Crystal & Space group & Case & Method & Result & experimental value \\
\hline
TiRu2Ni3Al4 & P4mm, No. 99 & - & r²SCAN & cell length a 2.999 Å; lattice constant c 14.16 Å; ρ_calc 6.964 g/cc; average nearest-neighbor distance ⟨dNN⟩ 2.521 Å & - \\
NpSi2 & C2/c, No. 15 & (001)-plane biaxial strain: +3% & GGA-PBEsol & cell length a 5.652 Å; lattice constant b 5.645 Å; lattice constant c 7.400 Å; ρ_calc 8.889 g/cc; average nearest-neighbor distance ⟨dNN⟩ 2.535 Å; minimum first-shell distance around Np 3.031 Å & unstrained NpSi2 (I41/amd): density = 9.08 g/cm³ (X-ray) \\
BeAg2SnTe4 & Fmm2, No. 42 & - & r²SCAN & cell length a 8.615 Å; lattice constant b 8.616 Å; lattice constant c 13.07 Å; ρ_calc 5.843 g/cc; average nearest-neighbor distance ⟨dNN⟩ 2.598 Å & - \\
calcium ferrite-type CaAl2O4 & Pnma, No. 62 & (001)-plane biaxial strain: -3% & r²SCAN & cell length a 8.647 Å; lattice constant b 2.782 Å; lattice constant c 10.53 Å; ρ_calc 4.146 g/cc; average nearest-neighbor distance ⟨dNN⟩ 1.953 Å; minimum first-shell distance around O 1.891 Å & CaAl2O4 (Pnma): a = 8.92, b = 2.871, c = 10.316 Å (powder, X-ray diffraction, on the paper's own axes); unstrained CaAl2O4 (monoclinic, P21/c): density = 2.98 g/cm³ (298 K) \\
K2MnI6 & Fm-3m, No. 225 & - & r²SCAN & cell length a 11.23 Å; ρ_calc 4.195 g/cc; average nearest-neighbor distance ⟨dNN⟩ 2.997 Å & - \\
TiRuBi2O8 & Amm2 & - & r²SCAN & cell length a 5.535 Å; lattice constant b 3.824 Å; lattice constant c 14.79 Å; ρ_calc 7.371 g/cc; average nearest-neighbor distance ⟨dNN⟩ 1.982 Å & - \\
ScPb2TaO6 & P4/mmm, No. 123 & at 8 gigapascals & r²SCAN & cell length a 4.004 Å; lattice constant c 8.070 Å; ρ_calc 9.452 g/cc; average nearest-neighbor distance ⟨dNN⟩ 2.120 Å; minimum first-shell distance around Pb 2.678 Å; maximum distance from Pb to its first-shell neighbors 3.016 Å & - \\
AgAlGeO4 & I-4, No. 82 & (001)-plane biaxial strain: -1.2% & r²SCAN & cell length a 5.026 Å; lattice constant c 23.64 Å; ρ_calc 4.528 g/cc; average nearest-neighbor distance ⟨dNN⟩ 1.810 Å; minimum first-shell distance around Al 1.732 Å; maximum distance from Al to its first-shell neighbors 1.786 Å & - \\
Nb6InGa & Pm-3 & +2.4% uniaxial strain along [111] & r²SCAN & cell length a 5.244 Å; ρ_calc 8.552 g/cc; average nearest-neighbor distance ⟨dNN⟩ 2.640 Å; mean transverse strain ε_trans -0.900 % & - \\
Sc3FeO6 & Cmc21, No. 36 & nonmagnetic calculation & r²SCAN & cell length a 8.260 Å; lattice constant b 10.32 Å; lattice constant c 5.157 Å; ρ_calc 4.331 g/cc; average nearest-neighbor distance ⟨dNN⟩ 1.943 Å & - \\
Ni3HgAlGa & Pmmm, No. 47 & - & r²SCAN & cell length a 2.935 Å; lattice constant b 5.752 Å; lattice constant c 9.226 Å; ρ_calc 10.09 g/cc; average nearest-neighbor distance ⟨dNN⟩ 2.502 Å; minimum first-shell distance around Ga 2.431 Å & - \\
In2Al2BP5 & Cm, No. 8 & (010)-plane biaxial strain: +1.2% & HSE & cell length a 12.78 Å; lattice constant b 3.786 Å; lattice constant c 9.621 Å; ρ_calc 3.633 g/cc; average nearest-neighbor distance ⟨dNN⟩ 2.264 Å; minimum first-shell distance around B 1.999 Å & - \\
Li3In2 & R-3m, No. 166 & (0001)-plane biaxial strain: -0.5% & r²SCAN & cell length a 4.705 Å; lattice constant c 14.59 Å; ρ_calc 4.460 g/cc; average nearest-neighbor distance ⟨dNN⟩ 2.826 Å; minimum first-shell distance around Li 2.776 Å; maximum distance from Li to its first-shell neighbors 3.286 Å & unstrained Li3In2 (R-3m): a = 4.74, c = 14.7 Å (single crystal, single-crystal X-ray diffraction) \\
monoclinic Ga2S3 & Cc, No. 9 & - & HSE & cell length a 11.27 Å; lattice constant b 6.465 Å; lattice constant c 7.049 Å; ρ_calc 3.559 g/cc; average nearest-neighbor distance ⟨dNN⟩ 2.244 Å; cell angle beta (conventional cell) 121.1 ° & a = 11.121, b = 6.409, c = 7.012 Å (powder, synchrotron X-ray diffraction, on the paper's own axes), density = 3.65 g/cm³ (298 K) \\
rhombohedral MoB2 & - & - & r²SCAN & cell length a 3.016 Å; lattice constant c 20.89 Å; ρ_calc 7.118 g/cc; average nearest-neighbor distance ⟨dNN⟩ 1.935 Å & a = 3.008, c = 20.886 Å (powder, 300 K, X-ray diffraction), density = 7.12 g/cm³ (rhomb) \\
Ru6Al5P & Immm & - & r²SCAN & cell length a 4.181 Å; lattice constant b 5.941 Å; lattice constant c 12.55 Å; ρ_calc 8.226 g/cc; average nearest-neighbor distance ⟨dNN⟩ 2.515 Å & - \\
Mg8SeTe7 & Fmm2, No. 42 & (100)-plane biaxial strain: -1.5% & HSE & cell length a 9.168 Å; lattice constant b 17.82 Å; lattice constant c 12.58 Å; ρ_calc 3.771 g/cc; average nearest-neighbor distance ⟨dNN⟩ 2.714 Å; minimum first-shell distance around Se 2.584 Å & - \\
In5N2Sb3 & Imm2, No. 44 & ε_[010] = +1.6%, uniaxial & r²SCAN & cell length a 3.480 Å; lattice constant b 24.93 Å; lattice constant c 5.463 Å; ρ_calc 6.780 g/cc; average nearest-neighbor distance ⟨dNN⟩ 2.499 Å; minimum first-shell distance around N 2.135 Å & - \\
Zr5MnSb3 & P63/mcm, No. 193 & FM state & r²SCAN & cell length a 8.670 Å; lattice constant c 5.842 Å; ρ_calc 7.652 g/cc; average nearest-neighbor distance ⟨dNN⟩ 2.857 Å & - \\
Mn2Pd3Ni & C2/m, No. 12 & ε_[010] = -2.4%, uniaxial & r²SCAN & cell length a 8.341 Å; lattice constant b 3.900 Å; lattice constant c 5.381 Å; ρ_calc 9.532 g/cc; average nearest-neighbor distance ⟨dNN⟩ 2.651 Å; minimum first-shell distance around Mn 2.647 Å & - \\
Ta2SnO6 & C2/m, No. 12 & - & r²SCAN & cell length a 10.02 Å; lattice constant b 3.853 Å; lattice constant c 7.477 Å; ρ_calc 7.320 g/cc; average nearest-neighbor distance ⟨dNN⟩ 1.949 Å; cell angle beta (conventional cell) 114.9 ° & - \\
AgAl2S3I & Cm, No. 8 & - & HSE & cell length a 12.86 Å; lattice constant b 3.746 Å; lattice constant c 7.306 Å; ρ_calc 3.673 g/cc; average nearest-neighbor distance ⟨dNN⟩ 2.332 Å; cell angle beta (conventional cell) 98.62 ° & - \\
Hf2Zr2CN3 & P3m1, No. 156 & at 3 gigapascals & r²SCAN & cell length a 3.172 Å; lattice constant c 10.94 Å; ρ_calc 10.34 g/cc; average nearest-neighbor distance ⟨dNN⟩ 2.263 Å; minimum first-shell distance around Zr 2.267 Å; maximum distance from Zr to its first-shell neighbors 2.338 Å & - \\
orthorhombic MgSiN2 & - & ε_[001] = +0.8%, uniaxial & HSE & cell length a 5.260 Å; lattice constant b 6.427 Å; lattice constant c 5.018 Å; ρ_calc 3.149 g/cc; average nearest-neighbor distance ⟨dNN⟩ 1.821 Å; minimum first-shell distance around N 1.732 Å & MgSiN2 (Pna21): a = 5.282, b = 6.459, c = 4.986 Å (293 K, powder XRD, on the paper's own axes); unstrained MgSiN2 (Pna21): density = 3.12 g/cm³ (X-ray density, X-ray powder diffraction) \\